Compound	Symmetry	lab value	Method	Result
cubic Mn$_{3}$Si	Fm$\bar{3}$m, cubic	-	r2SCAN meta-GGA	single-crystal elastic constant C11 240 GPa; single-crystal elastic constant C12 170 GPa; single-crystal elastic constant C44 141 GPa
phosgenite-type Pb$_{2}$(CO$_{3}$)Br$_{2}$	-	-	r2SCAN shifted to the HSE06 gap	optical absorption edge at 1 μm⁻¹ (direct transitions only) 4.14 eV; calculated absorption onset relative to the band gap 0.40 eV; optical absorption edge at 10 μm⁻¹ (direct transitions only) 4.48 eV; α at 589 nm (direct transitions only) 0.00 per μm; ideal PCE at 0.5 μm absorber thickness (direct transitions only) 0.0 %
Ba2AuZn	R3m	-	r2SCAN+rVV10	Ba 5p electron count per atom (filled states) 6.0; centroid of the occupied Ba 5p PDOS (E$_{F}$ = 0) -14.36 eV; Au 5d electron count per atom (filled states) 9.8; centroid of the occupied Au 5d PDOS (E$_{F}$ = 0) -4.77 eV; Zn 3d electron count per atom (filled states) 10; centroid of the occupied Zn 3d PDOS (E$_{F}$ = 0) -7.50 eV
SrAg2SiSe2S2	C2	-	r2SCAN meta-GGA	mean atomic volume 23.6 A^3/atom
tetragonal BaSrCa$_{2}$Ni	P4/mmm, tetragonal	-	r2SCAN meta-GGA	resistivity–mean free path product along the worst axis 34.1 ×10⁻¹⁶ Ω m²; current spin polarisation P -3 %
orthorhombic Au$_{7}$Zn$_{2}$Ga$_{2}$	Imm2, orthorhombic	-	r2SCAN meta-GGA	average imaginary part of the interband relative permittivity (800–2500 nm) 48
cubic HfFeRhSn	F$\bar{4}$3m, cubic	-	r2SCAN meta-GGA	plasma frequency 2.93 eV; root-mean-square Fermi velocity 4.02 ×10⁵ m/s; ρλ 23.8 ×10⁻¹⁶ Ω m²
triclinic Ca$_{2}$CuIrO$_{6}$	P$\bar{1}$, triclinic	-	r2SCAN meta-GGA	single-crystal elastic constant C11 234 GPa; single-crystal elastic constant C12 108 GPa; single-crystal elastic constant C13 101 GPa; single-crystal elastic constant C22 216 GPa; single-crystal elastic constant C23 105 GPa; single-crystal elastic constant C33 119 GPa
tetragonal AgV$_{2}$F$_{11}$	I4/mcm, tetragonal	-	r2SCAN meta-GGA	splitting of the top two valence bands 0.00 eV
tetragonal Ag$_{5}$AuF$_{2}$	I4/mmm, tetragonal	-	r2SCAN meta-GGA	single-crystal elastic constant C11 120 GPa; single-crystal elastic constant C12 111 GPa; single-crystal elastic constant C13 92.8 GPa; single-crystal elastic constant C33 147 GPa; single-crystal elastic constant C44 4.3 GPa; single-crystal elastic constant C66 47.3 GPa
Ba2SrAs4	Fdd2	-	r2SCAN+rVV10	G-modulus 19.8 GPa; Young modulus 50.7 GPa; Poisson's coefficient ν 0.28; density 5.01 g/cm^3; inverse volume compressibility 38.2 GPa; universal elastic anisotropy index 0.18
tetragonal RbCu$_{4}$S$_{3}$	P4/mmm, tetragonal	-	r2SCAN meta-GGA	resistivity–mean free path product along the worst axis 114 ×10⁻¹⁶ Ω m²
V2Pt9Zn	P4/mmm	-	r2SCAN meta-GGA	G-modulus 103 GPa; Young modulus 271 GPa; Poisson's coefficient ν 0.32; density 18 g/cm^3; inverse volume compressibility 249 GPa; universal elastic anisotropy index 0.18
triclinic Ca$_{4}$MnN$_{4}$	P$\bar{1}$, triclinic	-	r2SCAN meta-GGA	B/G 2.29; longitudinal sound velocity v$_{L}$ 6.69 km/s; v$_{t}$ 3.51 km/s; mean sound speed 3.93 km/s; Debye temperature 475 K; κ$_{min}$ 1.3 W/m·K
orthorhombic La$_{2}$Au$_{3}$Al$_{4}$Si$_{2}$	Cmmm, orthorhombic	-	r2SCAN meta-GGA	heat of formation -0.77 eV atom⁻¹
demicheleite-(Cl) (BiSCl)	Pnma	-	r2SCAN+rVV10	electron effective mass along the b axis 0.31 m₀; electron effective mass m$_{e}$* along the c direction 1.6 m₀; m$_{e}$* along a 1.7 m₀
monoclinic Ni$_{2}$Pt$_{8}$Ga	C2/m, monoclinic	-	r2SCAN meta-GGA	Ni-site μ$_{spin}$ magnitude (incl. SOC) 1.01 μB; net spin magnetisation including spin-orbit coupling 3.25 μB per formula unit
hexagonal ZrNi$_{2}$Al$_{3}$	P6/mmm, hexagonal	-	r2SCAN meta-GGA	average imaginary part of the interband relative permittivity (800–2500 nm) 20
MnFeAl2	Cmmm	-	r2SCAN meta-GGA	largest local spin moment inside an integration sphere 3.16 μB
cubic Ba$_{4}$Ta$_{3}$VO$_{12}$	Im$\bar{3}$m, cubic	-	r2SCAN+U	mean Bader basin volume V$_{Bader}$ of Ba 21.2 Å3; mean Bader basin volume V$_{Bader}$ of Ta 9.4 Å3; mean Bader basin volume V$_{Bader}$ of V 9.3 Å3; mean Bader basin volume V$_{Bader}$ of O 12.6 Å3
tetragonal Ti$_{2}$MnIr$_{2}$ZnAl$_{2}$	P$\bar{4}$m2, tetragonal	-	r2SCAN meta-GGA	bulk modulus K 203 GPa
monoclinic Cs$_{3}$KNp$_{2}$Se$_{6}$	C2/m, monoclinic	-	r2SCAN+rVV10	distance between the nearest neptunium and selenium atoms 2.68 Å; distance between the nearest potassium and selenium atoms 3.21 Å; distance between the nearest cesium and selenium atoms 3.45 Å
cubic Li$_{2}$CdSb	Fm$\bar{3}$m, cubic	-	r2SCAN meta-GGA	distance between the nearest lithium and cadmium atoms 2.93 Å; distance between the nearest lithium and antimony atoms 2.93 Å
mozartite CaMnSiO$_{4}$(OH)	-	-	r2SCAN+U	B/G 1.85; longitudinal sound velocity v$_{L}$ 7.33 km/s; v$_{t}$ 4.11 km/s; mean sound speed 4.57 km/s; Debye temperature 627 K; κ$_{min}$ 1.8 W/m·K
tetragonal SrGa$_{2}$Al$_{2}$	P4/nmm, tetragonal	-	r2SCAN meta-GGA	heat of formation -0.41 eV atom⁻¹
orthorhombic BaCuO$_{2}$Cl	Cmcm, orthorhombic	-	r2SCAN meta-GGA	Cl 3p electron count per atom (filled states) 5.8; occupied Cl 3p band centre relative to the VBM -1.90 eV
Mg8IrIn2	Immm	-	r2SCAN meta-GGA	single-crystal elastic constant C44 26.8 GPa; single-crystal elastic constant C55 17.7 GPa; single-crystal elastic constant C66 48.0 GPa
Zr2Sn3	C2/m	-	r2SCAN meta-GGA	mean atomic volume 23.1 A^3/atom
monoclinic Ba$_{8}$Pd$_{3}$Pt$_{2}$	C2/m, monoclinic	-	r2SCAN meta-GGA	Ba 5p electron count per atom (filled states) 6.0; centroid of the occupied Ba 5p PDOS (E$_{F}$ = 0) -14.07 eV; Pd 4d electron count per atom (filled states) 9.7; centroid of the occupied Pd 4d PDOS (E$_{F}$ = 0) -2.73 eV; Pt 5d electron count per atom (filled states) 9.5; centroid of the occupied Pt 5d PDOS (E$_{F}$ = 0) -2.76 eV
tetragonal Sr$_{4}$Mg$_{3}$	I4/mmm, tetragonal	-	r2SCAN meta-GGA	shortest Mg–Mg distance 3.23 Å; distance between the nearest strontium and magnesium atoms 3.60 Å
Sn3O4	P21/c	Sn3O4 (P21/c): band gap = 2.46 eV (powder, nanostructure, UV-vis diffuse reflectance)	GW (G0W0 from r2SCAN)	calculated E$_{g}$^dir 3.29 eV; QP weight at the VBM 0.78; quasiparticle weight at the conduction band minimum 0.80; calculated electronic band gap E$_{g}$ with SOC included 3.05 eV; calculated minimum vertical band gap in the presence of SOC 3.29 eV
tetragonal SrMnSn	P4/nmm, tetragonal	-	r2SCAN meta-GGA	average spin moment m$_{s}$ per Mn site including the moments it induces 4.65 μB